Calculated properties

Task: estimate the DFT-LDA result for LaZnSbO (P4/nmm, no. 129).
Answer: ρ_calc 7.066 g/cm3, mean nearest-neighbour (NN) spacing 2.526 angstrom, unit-cell parameter a 4.154 angstrom, c-axis lattice parameter 9.316 angstrom and average nearest-neighbor distance at the 4-coordinate La site 2.372 angstrom
When it is measured, a = 4.226, c = 9.538 Å (powder, 293 K, X-ray diffraction).

Task: estimate the r²SCAN result for rock-salt silicon carbide.
Answer: ρ_calc 4.074 g/cm3, mean nearest-neighbour (NN) spacing 2.014 angstrom, unit-cell parameter a 4.028 angstrom and minimum distance from Si to any other atom 2.014 angstrom
As measured, SiC (hexagonal, P63mc) has a density of 3.2 g/cm³ (300 K).

Task: estimate the DFT-LDA result for In2TeO (Ama2, no. 40).
Answer: ρ_calc 6.481 g/cm3, mean nearest-neighbour (NN) spacing 2.416 angstrom, unit-cell parameter a 6.366 angstrom, unit-cell parameter b 11.57 angstrom, c-axis lattice parameter 10.39 angstrom and average nearest-neighbor distance at the 2-coordinate O site 2.099 angstrom

Q: What does GGA-PBEsol give for ScBiMn2O6 (R3, no. 146)?
A: The ρ_calc is 6.727 g/cm3, the mean nearest-neighbour (NN) spacing is 2.021 angstrom, the unit-cell parameter a is 5.333 angstrom, the c-axis lattice parameter is 13.82 angstrom and the average nearest-neighbor distance at the 6-coordinate Mn site is 2.008 angstrom.

Task: estimate the GGA-PBEsol result for Ba3Zr2Te7 (I4/mmm, no. 139).
Answer: ρ_calc 5.673 g/cm3, mean nearest-neighbour (NN) spacing 2.994 angstrom, unit-cell parameter a 5.562 angstrom, c-axis lattice parameter 28.15 angstrom and average Te-site bond length (first coordination sphere) 2.819 angstrom

Q: What does GGA-PBEsol give for Sr2HfZrO6 (Amm2, no. 38)?
A: The ρ_calc is 6.449 g/cm3, the mean nearest-neighbour (NN) spacing is 2.146 angstrom, the unit-cell parameter a is 8.208 angstrom, the unit-cell parameter b is 5.801 angstrom, the c-axis lattice parameter is 5.851 angstrom and the average nearest-neighbor distance at the 4-coordinate Zr site is 2.045 angstrom.

Task: estimate the GGA-PBEsol result for KLiTa2O6 (R32, no. 155).
Answer: ρ_calc 6.973 g/cm3, mean nearest-neighbour (NN) spacing 2.074 angstrom, unit-cell parameter a 5.497 angstrom and average nearest-neighbor distance at the 6-coordinate Ta site 1.987 angstrom

Q: What does PBE+D3(BJ) give for As2SeTe2 (C2/m, no. 12)?
A: The ρ_calc is 6.287 g/cm3, the mean nearest-neighbour (NN) spacing is 2.622 angstrom, the unit-cell parameter a is 14.37 angstrom, the unit-cell parameter b is 3.941 angstrom, the c-axis lattice parameter is 9.074 angstrom and the conventional unit cell angle β is 95.70 deg.

Task: estimate the GGA-PBEsol result for barium iodide (Pnma, no. 62).
Answer: ρ_calc 5.368 g/cm3, mean nearest-neighbour (NN) spacing 3.467 angstrom, unit-cell parameter a 8.763 angstrom, unit-cell parameter b 5.226 angstrom, c-axis lattice parameter 10.57 angstrom and average I-site bond length (first coordination sphere) 3.812 angstrom
In experiments on it, the density is 5.15 g/cm³ (printed as specific gravity) and a = 8.922, b = 5.304, c = 10.695 Å (quoted from Brackett et al., on the paper's own axes).

Task: estimate the GGA-PBE result for IrCo4Si10 (I4/mmm, no. 139).
Answer: ρ_calc 5.883 g/cm3, mean nearest-neighbour (NN) spacing 2.328 angstrom, unit-cell parameter a 3.807 angstrom, c-axis lattice parameter 27.61 angstrom and average nearest-neighbor distance at the 8-coordinate Ir site 2.476 angstrom

Task: estimate the GGA-PBE result for TaW (I4_1/amd, no. 141).
Answer: ρ_calc 17.80 g/cm3, mean nearest-neighbour (NN) spacing 2.806 angstrom, unit-cell parameter a 6.479 angstrom and c-axis lattice parameter 6.484 angstrom

Task: estimate the GGA-PBE result for rock-salt sodium fluoride (Fm-3m, no. 225).
Answer: ρ_calc 2.692 g/cm3, mean nearest-neighbour (NN) spacing 2.348 angstrom, unit-cell parameter a 4.697 angstrom and average nearest-neighbor distance at the 6-coordinate Na site 2.348 angstrom
In the lab, it shows a density of 2.804 g/cm³ (cubic, single crystal, 300 K) and a = 4.62 Å (298 K, x-ray diffraction).

Q: What does GGA-PBE give for Ga3AlSb4 (P3m1)?
A: The ρ_calc is 4.987 g/cm3, the mean nearest-neighbour (NN) spacing is 2.691 angstrom, the unit-cell parameter a is 4.387 angstrom, the c-axis lattice parameter is 14.45 angstrom and the average nearest-neighbor distance at the 4-coordinate Sb site is 2.694 angstrom.

Q: What does r²SCAN give for Pb2HfTiO6 (P4/mmm, no. 123)?
A: The ρ_calc is 9.309 g/cm3, the mean nearest-neighbour (NN) spacing is 2.145 angstrom, the unit-cell parameter a is 4.049 angstrom, the c-axis lattice parameter is 8.017 angstrom and the average nearest-neighbor distance at the 6-coordinate Hf site is 2.045 angstrom.

Q: What does r²SCAN give for CaCu5-type lanthanum pentanickel?
A: The ρ_calc is 8.559 g/cm3, the mean nearest-neighbour (NN) spacing is 2.507 angstrom, the unit-cell parameter a is 4.956 angstrom, the c-axis lattice parameter is 3.944 angstrom and the average Ni-site bond length (first coordination sphere) is 2.450 angstrom.
In experiments on LaNi5 (P6/mmm), the density is 8.27 g/cm³ (CaCu5 type, calculated from unit cell) and a = 5.016, c = 3.982 Å (powder, Debye-Scherrer X-ray diffraction).

Task: estimate the GGA-PBE result for Sc2CdS4 (I-42d, no. 122).
Answer: ρ_calc 3.680 g/cm3, mean nearest-neighbour (NN) spacing 2.566 angstrom, unit-cell parameter a 8.871 angstrom, c-axis lattice parameter 7.582 angstrom and average nearest-neighbor distance at the 6-coordinate Sc site 2.624 angstrom